Calculated properties

When ordered ZnS0.5Se0.5 in #156 is calculated with PET-OMAD-S (machine-learned potential), the atomic volume is 20.8 A^3/atom. We ran DFT-LDA on titanium(II) sulfide in #194 and found that its atomic volume is 13.9 A^3/atom. As measured, it has a volume of 15.18 Å³/atom (diffraction). We ran GGA-PBEsol on HfSi4Ta in #12 and found that its atomic volume is 15.3 A^3/atom. We ran SevenNet-0 (machine-learned potential) on B1 zirconium mononitride and found that its atomic volume is 12.3 A^3/atom. Experiment gives ZrN (Fm-3m) a volume of 11.99 Å³/atom (diffraction). When Al2CuRu in #123 is calculated with MACE-MPA-0 (machine-learned potential), the atomic volume is 13.4 A^3/atom. When alpha-CsCl in Pm-3m is calculated with MACE-MPA-0 (machine-learned potential), the atomic volume is 37.0 A^3/atom. In the lab, it shows a volume of 34.84 Å³/atom (diffraction). We ran PET-MAD-S 1.6 (machine-learned potential) on F3Lu2N3Y2 in #6 and found that its atomic volume is 14.4 A^3/atom. When SnGeF4 in P21 is calculated with r2SCAN+rVV10, the atomic volume is 16.1 A^3/atom. When Ge2SeSnTe2 in #156 is calculated with GGA-PBEsol, the atomic volume is 26.3 A^3/atom. We ran r2SCAN+rVV10 on K4O4Pb in #2 and found that its atomic volume is 20.6 A^3/atom. In the lab, it shows a volume of 20.79 Å³/atom (diffraction). When Mg4CdO5 in Immm is calculated with GGA-PBE, the atomic volume is 10.5 A^3/atom. When CHf2N3V2 in #12 is calculated with GGA-PBEsol, the atomic volume is 10.2 A^3/atom. When ordered Hf0.5Ti0.5N in #10 is calculated with GGA-PBEsol, the atomic volume is 10.4 A^3/atom. We ran MACE-MPA-0 (machine-learned potential) on Al4CoPt in #97 and found that its atomic volume is 15.1 A^3/atom. We ran GGA-PBE on CN2Nb4Ta2 in #5 and found that its atomic volume is 13.7 A^3/atom. We ran DFT-LDA on antimony sulfide in #164 and found that its atomic volume is 23.7 A^3/atom. In experiments on Sb2S3 (Pnma), the volume is 24.36 Å³/atom (diffraction).